GGA-PBEsol predicts that HfRhPdSn (space group F-43m) (in the HfRhNiSn lattice) (remark: without LO-TO splitting) has a maximum zone-center phonon frequency (no LO-TO splitting) of 182 cm-1.

GGA-PBEsol predicts that Y3In2Ag (space group P-3m1) has a ΔEf of -0.48 eV/atom.

GGA-PBEsol predicts that SrAg5 (space group P6/mmm) ((11-20) in-plane biaxial strain of +3%) (remark: without LO-TO splitting) has a maximum zone-center phonon frequency (no LO-TO splitting) of 200 cm-1.

PET-MAD-S 1.6 (machine-learned potential) gives B20 NiSi (ε_[001] = +1.2%, uniaxial) a lowest zone-center optical phonon frequency (negative if imaginary) of 96.31 cm-1.

B3LYP+SOC predicts that Ca2Ta2O7 (space group Fd-3m) (-4.5% strain along [111], no Poisson relaxation) has a computed Eg^dir of 3.970 eV, an energy relative to the unstrained structure of 27.67 meV per atom and a uniaxial stress (tension positive) of -15.36 GPa.

GGA-PBEsol predicts that Zr2AlC (space group R-3m) (remark: without LO-TO splitting) has a maximum zone-center phonon frequency (no LO-TO splitting) of 581 cm-1.

r²SCAN predicts that K2HfBrI5 (space group I4mm) (remark: doubtful) has an electron effective mass of 1.07 m_0.

As measured, InCuO2 (R-3m) has a volume of 13.60 Å³/atom (diffraction). SCAN+rVV10 predicts that 2H-InCuO2 (space group P63/mmc) has a mean atomic volume of 13.6 Å³/atom.

GGA-PBEsol gives CoGaGe (space group F-43m) an elastic modulus C44 of 50.02 GPa, a VRH Poisson's ratio of 0.355, a longitudinal sound velocity vl (polycrystalline) of 5.082 km/s, a shear sound speed (polycrystalline) of 2.411 km/s and a θD from elastic constants of 331.9 K.

r²SCAN gives B3P2Sb (space group P3m1) ((0001) in-plane biaxial strain of +0.5%) a lowest zone-center optical phonon frequency (negative if imaginary) of 129.5 cm-1, an isotropic average of the lattice thermal conductivity tensor at 300 K of 132.0 W/m·K, a basal-plane (⊥ c) lattice thermal conductivity at T = 300 K of 160.8 W/m·K, a lattice thermal conductivity in the c direction at 300 K of 74.59 W/m·K and an isotropic average of the lattice thermal conductivity tensor at 300 K in the absence of isotopic disorder of 151.6 W/m·K.

vdW-DF-cx gives YAgSSe (space group Cmm2) an electron effective mass of 0.36 m_0.

GGA-PBEsol gives Li5HF4 (space group R-3m) (+1% biaxial strain in the (0001) plane) a mean atomic volume of 8.2 Å³/atom.